Formula & Symmetry & System & Theory & Remark & Result & experimental value \\
\hline
TaWMo$_{3}$P$_{5}$ (tantalum tungsten molybdenum phosphide) & P3m1 & -2.4% (10$\bar{1}$0) biaxial strain, out-of-plane dimension fixed & PET-MAD-S 1.6 (machine-learned potential) & - & energy relative to the unstrained structure 28.59 meV atom⁻¹; mean in-plane stress σ$_{∥}$ (positive = tensile) -13.82 GPa & - \\
Ge1 Ir3 Si2 Ti3 & P$\bar{6}$ & - & PW91 & - & average DOS within approximately ±0.2 eV of the Fermi level 0.757 states/eV per atom & - \\
W2Mo2S3Se5 & P3m1 & -2% biaxial strain in the (0001) plane & LDA & - & calculated min. direct gap 1.367 eV & - \\
MoPt5 & Cm & +2% biaxial strain in the (001) plane & LDA & - & average volume per atom 14.9 Å3/atom & - \\
C1 Ge3 & P3m1 & - & MACE-MPA-0 (machine-learned potential) & - & E$_{f}$ 0.48 eV atom⁻¹ & - \\
cubic GaAs & - & (001) in-plane biaxial strain of -2% & MACE-MPA-0 (machine-learned potential) & without LO-TO splitting & highest-frequency Γ mode without LO–TO splitting 255 cm-1 & unstrained GaAs (F-43m): highest zone-centre phonon 269.1 cm⁻¹ (polycrystal, 295 K, micro-Raman) \\
Al2PAs & R3m & - & PET-OMAD-S (machine-learned potential) & - & B$_{0}$ 76 GPa & - \\
Cd1 Ge1 Se2 & - & free-standing 2D crystal & PET-OMat-S (machine-learned potential) & - & E$_{f}$ -0.21 eV atom⁻¹ & - \\
Al1 Ga1 N1 P1 & P3m1 & -2.4% uniaxial strain parallel to [11$\bar{2}$0] & PBEsol & - & lattice constant a 3.508 Å; lattice constant c 5.831 Å; ρ$_{calc}$ 3.854 g/cm3; mean nearest-neighbour (NN) spacing 2.025 Å; shortest Ga nearest-neighbour distance 2.070 Å; longest center-to-vertex distance in the Ga coordination polyhedron 2.335 Å & - \\
hcp Co & P6$_{3}$/mmc & (0001) in-plane biaxial strain of -1.2% & PET-OMat-S (machine-learned potential) & - & energy relative to the unstrained structure 3.526 meV atom⁻¹; mean in-plane stress σ$_{∥}$ (positive = tensile) -4.270 GPa & - \\
LaRbS2 & R-3m & under biaxial strain of -1% in the (0001) plane & PBEsol & - & calculated min. direct gap 2.717 eV & - \\
As1 In5 N2 P2 & I$\bar{4}$m2 & +2% (001) biaxial strain, out-of-plane dimension fixed & PBEsol & - & mean nearest-neighbour (NN) spacing 2.390 Å; shortest P nearest-neighbour distance 2.535 Å; longest center-to-vertex distance in the P coordination polyhedron 2.537 Å & - \\
La3Se4Br & C2/m & - & PBEsol & - & conduction-band effective mass 0.64 mₑ & - \\
intermetallic TiMoCu & F$\bar{4}$3m & in the TiMoAl lattice & r2SCAN & - & total magnetic moment per atom 1.00 Bohr magnetons per atom & - \\
MgCdSnGeO6 & R3 & -1.5% biaxial strain in the (0001) plane & PBE0@PBE & - & calculated electronic band gap 4.09 eV & - \\
PdHfO3 & R-3 & +3% uniaxial strain along [0001] & PBE & - & average DOS within approximately ±0.2 eV of the Fermi level 1.060 states/eV per atom; energy relative to the unstrained structure 4.118 meV atom⁻¹; stress along the uniaxial loading direction (positive for tension) 3.542 GPa & - \\
intermetallic AgZn$_{3}$ & P$\bar{6}$m2 & +3.6% (0001) biaxial strain, out-of-plane dimension fixed & optB88-vdW & doubtful & average DOS within approximately ±0.2 eV of the Fermi level 0.253 states/eV per atom; average electron speed at the Fermi level 11.19 10⁵ m/s; energy relative to the unstrained structure 18.16 meV atom⁻¹ & - \\
Cr2 Mg1 O8 Si2 & P$\bar{3}$c1 & - & r2SCAN & - & total magnetic moment per atom 0.46 Bohr magnetons per atom & - \\
InGa3Se3S & P3m1 & - & r2SCAN+D4 & - & m$_{h}$* (harmonic average over directions) 0.301 mₑ & - \\
Sr$_{3}$ZrTi$_{2}$O$_{9}$ (strontium zirconium titanium oxide) & P$\bar{3}$m1 & - & SevenNet-0 (machine-learned potential) & - & VRH shear modulus G 87.90 GPa; Hill Young's modulus E$_{H}$ 222.5 GPa; c$_{11}$ 274.7 GPa; c$_{12}$ 104.2 GPa; c$_{13}$ 102.5 GPa; c$_{33}$ 256.1 GPa & - \\
marcasite-type NiAs$_{2}$ & - & (001) in-plane biaxial strain of +0.8% & r2SCAN & - & calculated electronic band gap 0.00 eV & unstrained NiAs2 (β, rammelsbergite, marcasite type, Pnnm): band gap 0.05 eV (ceramic, thermal gap, approximate, from data at 400-500 K, resistivity vs temperature) \\
Hf4PtSi3 & Pm & - & PBE & - & average DOS within approximately ±0.2 eV of the Fermi level 0.583 states/eV per atom & - \\
ordered Ge$_{2.5}$Si$_{0.5}$N$_{4}$ & Pm & - & HSE06 & - & calculated min. direct gap 4.044 eV & - \\
Al4 As1 P1 S3 & P$\bar{6}$m2 & - & PBE & - & E$_{f}$ -0.44 eV atom⁻¹ & - \\
zircon (ZrSiO$_{4}$) & - & [110] axis strained by -4.5%, remaining dimensions unchanged & PBE & - & low-frequency dielectric constant 12.5 & unstrained ZrSiO4 (tetragonal, I41/amd): static permittivity 12 \\
Ca2 Ge1 O4 & P2$_{1}$/c & - & MACE-MPA-0 (machine-learned potential) & - & lowest optical phonon frequency at Γ (imaginary shown as negative) 59.62 cm-1 & - \\
hcp Al & P63/mmc & +1.5% shear strain between [1-100] and [11-20] & PBEsol & - & mean nearest-neighbour (NN) spacing 2.822 Å; shortest Al nearest-neighbour distance 2.822 Å; longest center-to-vertex distance in the Al coordination polyhedron 2.859 Å & - \\
alpha-Si$_{3}$N$_{4}$ & P31c & (10$\bar{1}$0) in-plane biaxial strain of -2.4% & GFN1-xTB (tight binding) & - & energy relative to the unstrained structure 14.61 meV atom⁻¹; mean in-plane stress σ$_{∥}$ (positive = tensile) -8.709 GPa & - \\
hexagonal YAlO3 & P63/mmc & - & GW (G0W0@PBEsol) & - & calculated electronic band gap 5.58 eV & - \\
Ge4 S1 Se2 Te1 & Pm & (001) in-plane biaxial strain of -1% & PBE0@PBE & - & calculated electronic band gap 1.72 eV & - \\
Fe1 H1 O2 & P$\bar{1}$ & - & PBEsol+U & - & total magnetic moment per atom 0.00 Bohr magnetons per atom & - \\
V2AlC MAX phase & P63/mmc & +2.4% uniaxial strain along [11-20] & PBEsol & - & calculated electronic band gap 0.00 eV & unstrained V2AlC (MAX phase, P63/mmc): band gap 0 eV (a metal, no gap) \\